crystal, space group, method, remark, result, experimental value
LuB₂C₂, "P4/mbm, no. 127", "a learned potential, at 300 K with vibrations, on a structure that the potential relaxed and DFT didn't", -, MLIP atomic volume at 300 K with phonon contributions 9.69 Å3/atom, volume 9.76 Å³/atom (diffraction)
RbScCl₂F₂, "P4/mmm, no. 123", r²SCAN, without LO-TO splitting, highest phonon wavenumber at q = 0 (without LO–TO splitting) 427 cm⁻¹, -
SmAgSe₂, "P3m1, no. 156", r2SCAN+rVV10, -, volume 27 Å3/atom, -
ordered PbZr₀.₅Ti₀.₅O₃, "P4mm, no. 99", "a calculation of effective masses (r2SCAN on HSE06's structure, without spin-orbit coupling)", or more, m*_e along the heaviest axis 50 mₑ, -
SrMg₂SiH₂, "P3̄m1, no. 164", r²SCAN, -, E_f -0.4 eV per atom, -
Dy₂OS₂, "P2₁/c, no. 14", r²SCAN, -, K_0 100 GPa, -
BiNbO₄, "C2/c, no. 15", r2SCAN+rVV10, -, volume 13 Å3/atom, BiNbO4 (P-1): volume 13.55 Å³/atom (diffraction)
AgAu3, I4/mmm, r²SCAN, -, net spin moment 0.0 μB/atom, -